Simulation summary

1. FeCuSi (Cmcm, No. 63): DFT (LDA) magnetic moment per atom 0.00 Bohr magnetons per atom
2. SnGe2SeTe2 (I4/mmm, No. 139): DFT-PBEsol V/N 25.9 Å³ per atom
3. MoZrSnSe6 (P312, No. 149): rev-vdW-DF2 computed energy gap 0.00 eV
4. Bi2Sb4O8BrCl (I4/mmm, No. 139): AM05 V/N 16.6 Å³ per atom
5. Cd3Zn3S2Se4 (Cm): MACE-MPA-0 (machine-learned potential) formation enthalpy -0.68 eV per atom
6. Cs2PdF3I (Amm2, No. 38): DFT-HSE06 V/N 27.7 Å³ per atom
7. InNbH5 (Imma, No. 74): vdW-DF-cx density of states N(E) averaged over approximately EF ± 0.4 eV 0.326 states/eV per atom
8. ZnRuPd6 (P4/mmm, No. 123): DFT-r2SCAN (remark: doubtful: the result may owe much to the strain of another method's geometry) spin polarization P close to the Fermi level -19.11 %
9. Ba2ZrNbO6 (P4/mmm, No. 123): DFT-PBEsol V/N 14.1 Å³ per atom
10. Fe8Rh3Pd2Ni3 (Amm2, No. 38): DFT-PBEsol V/N 12.1 Å³ per atom
11. ZrNi2Si5 (I4/mmm, No. 139): DFT-r2SCAN formation enthalpy -0.16 eV per atom
12. C6H8Cl2N2Ni (P2/c): M06-2X computed energy gap 7.40 eV
13. mercuric sulfide (P42/mnm, No. 136): Stillinger-Weber (force field) V/N 27.1 Å³ per atom; vs lab value: HgS (F-43m): volume 25.05 Å³/atom (diffraction)
14. TiVO4 (Pmmm): MS0 density of states N(E) averaged over approximately EF ± 0.4 eV 0.107 states/eV per atom, spin polarization P close to the Fermi level 98.90 %, max. atomic spin moment ms 1.075 μB
15. V3Se (I-42m, No. 121): HISS density of states N(E) averaged over approximately EF ± 0.4 eV 0.482 states/eV per atom
16. Y3PdIn5 (P-62m, No. 189), under uniaxial strain of +1.5% in the [1-100] direction, other dimensions fixed: AM05 computed energy gap 0.00 eV
17. AlB2-type TaB2 (P6/mmm), on the lattice of MoB2: rev-vdW-DF2 elastic constant C13 260.4 GPa, elastic constant C33 416.1 GPa, elastic constant C44 233.5 GPa, isotropic Poisson ratio (VRH) 0.251, longitudinal wave velocity of the polycrystalline aggregate 6.955 km s⁻¹, transverse acoustic velocity vT in polycrystalline form 4.009 km s⁻¹
18. Cd8S6TeSe (Pm, No. 6): DFT-r2SCAN mass per unit volume 4.998 g/cm3, average nearest-neighbor distance 2.571 Å, cell length a 6.914 Å, cell length b 8.490 Å, c 7.349 Å, angle β between the conventional lattice vectors a and c 90.04 deg
19. SrHfPb2O6 (F-43m, No. 216), fixed CaHfPb2O6 cell: DFT-HSE06 computed minimum vertical band gap 4.299 eV, median of the optical transition energies 8.625 eV
20. V3Pd7 (C2/m, No. 12), spin-restricted: DFT-PBEsol density of states N(E) averaged over approximately EF ± 0.4 eV 1.156 states/eV per atom, ΔE with respect to the FM-initialized state -1.55 meV per V atom
21. W2RuNi2Si4 (P3m1, No. 156): DFT-HSE06 formation enthalpy -0.08 eV per atom
22. Cu3Ag (I4/mmm), on the lattice of Cu3In: HISS (remark: doubtful) Fermi velocity averaged over the Fermi surface 13.74 10⁵ m/s
23. Ba2Li6In (P-3m1, No. 164): PET-OMat-S (machine-learned potential) V/N 28.8 Å³ per atom
24. InAl2PSb2 (Cm): DFT-PBEsol formation enthalpy -0.18 eV per atom